* TlInCd2F4Cl2 (space group I4mm), at 4 GPa: PBEsol cell volume per atom 19.2 A^3/atom
* orthorhombic MnAlF<sub>5</sub> (manganese aluminum fluoride) (space group Immm, #71): HSE06 cell volume per atom 12.3 A^3/atom [experiment: MnAlF5 (Cmcm): volume 12.03 Å³/atom (diffraction)]